Compound & Symmetry & Case & experiment & Theory & Result \\
\hline
SnGe7SeTe7 & P1 & In substituting for Ge (site 4 of 7), 1 in 14 & - & DFT (PBEsol) & lattice constant a 4.163 Å; lattice constant b 7.370 Å; lattice constant c 14.55 Å; mean distance from the doped site to its 6 nearest neighbours 3.059 Å; change in volume per atom 0.201 % \\
Ga$_5$InPAs$_5$ & #6 & Al$_\text{Ga}$ defect (site 4 of 5), 1 in 10 & - & r2SCAN meta-GGA & lattice constant a 6.997 Å; lattice constant b 4.036 Å; lattice constant c 9.872 Å; mean distance from the doped site to its 4 nearest neighbours 2.466 Å; change in volume per atom 0.040 % \\
Al$_4$FeY$_2$Ge$_2$ & #139 & - & a = 4.138 Å (polycrystal, powder XRD) & r2SCAN meta-GGA & lattice constant a 4.122 Å; lattice constant c 19.59 Å \\
SnAuCu & #139 & In$_\text{Au}$ defect, 1 in 10 & - & r2SCAN meta-GGA & lattice constant a 4.166 Å; lattice constant c 12.71 Å; mean distance from the doped site to its 9 nearest neighbours 2.882 Å; change in volume per atom 1.608 % \\
V$_2$AgNaO$_4$F$_4$ & #13 & Hf$_\text{V}$ defect, 1 in 8 & - & HSE06 hybrid DFT & lattice constant a 10.41 Å; lattice constant b 6.005 Å; lattice constant c 5.006 Å; mean distance from the doped site to its 5 nearest neighbours 2.030 Å; change in volume per atom 1.440 % \\
Hf3Ti2N5 & I4/mmm & Pb substituting for Hf (site 2 of 2), 1 in 15 & - & r2SCAN meta-GGA & lattice constant a 3.154 Å; lattice constant c 22.36 Å; mean distance from the doped site to its 6 nearest neighbours 2.419 Å; change in volume per atom 2.129 % \\
Zr$_2$Hf$_3$S$_2$Se$_8$ & #8 & - & - & r2SCAN+D3(BJ) & lattice constant a 23.05 Å; lattice constant b 3.742 Å; lattice constant c 8.908 Å; density 6.302 g/cm³; mean distance to the nearest neighbour 2.620 Å; β of the conventional cell 104.1 ° \\
A15 PtCr$_3$ & #223 & Sn$_\text{Pt}$ defect, 1 in 8 & - & r2SCAN meta-GGA & lattice constant a 4.654 Å; mean distance from the doped site to its 12 nearest neighbours 2.661 Å; change in volume per atom 1.184 % \\